DFT results

As measured, PbHfO3 (perovskite, Pbam) has a band gap of 3.4 eV (optical measurement). According to HSE06 hybrid DFT, lead hafnate (Pnma, #62) has a computed VBM–CBM gap of 3.1 eV.